Calculated properties

Calculations on free holes in orthorhombic SrCa(CO3)2 (space group Pmc2_1, #26) with HSE06+SOC yield a Seebeck coefficient at 300 K (doping 1e+18 per cm³) of 736 μV/K, a Seebeck coefficient at 300 K (doping 1e+19 per cm³) of 538 μV/K, a Seebeck coefficient at 300 K (doping 1e+20 per cm³) of 340 μV/K and a Seebeck coefficient at 300 K (doping 1e+21 per cm³) of 150 μV/K.
Calculations on monoclinic Sr7Mn4O15 (space group P2_1/c, #14) (at 600 K) with r2SCAN+U yield a cubic forces at classical thermal displacements percent of harmonic of 20, a four phonon percent of heat carrying phonons scattering of 18 and a tunnelling percent of conductivity of 58.
With HSE06+SOC, we obtain for electron transport in monoclinic Rb2Hg2PdBr8 (space group C2/m, #12) a highest power factor over relaxation time (300 K) of 15 ×10¹⁰ W/(m K² s), a highest power factor over relaxation time (600 K) of 20 ×10¹⁰ W/(m K² s) and a highest power factor over relaxation time (900 K) of 23 ×10¹⁰ W/(m K² s).
With r2SCAN+rVV10, we obtain for monoclinic PSe (space group C2/m, #12) (at 300 K) a median speed (heat carriers along the best direction) of 2.4 km/s and a median lifetime (heat carriers along the best direction) of 7.3 ps.
Calculations on electron transport in trigonal AlSiO3 (space group P-31m, #162) with HSE06+SOC yield a highest power factor over relaxation time (300 K) of 36 ×10¹⁰ W/(m K² s), a highest power factor over relaxation time (600 K) of 51 ×10¹⁰ W/(m K² s) and a highest power factor over relaxation time (900 K) of 57 ×10¹⁰ W/(m K² s).
With r²SCAN, we obtain for triclinic Cu3Nb2O8 (space group P-1, #2) a mean phonon frequency (Cu) of 202 cm-1, a mean phonon frequency (Nb) of 258 cm-1 and a mean phonon frequency (O) of 439 cm-1.
Calculations on hexagonal YZn3N3 (space group P6_3/mmc, #194) with r²SCAN yield a highest mode slope of 6.5 cm-1/GPa, a highest mode Gruneisen parameter of 1.63, a least Gruneisen parameter of modes from 50 cm-1 of -0.1 and a bulk modulus of 156 GPa.
With r²SCAN, we obtain for PrPO4 (space group P21/c) (remark: without LO-TO splitting) a highest zone-center phonon of 1095 cm-1. As measured, it has a highest zone-centre phonon of 1094 cm⁻¹ (powder, 295 K, infrared absorption).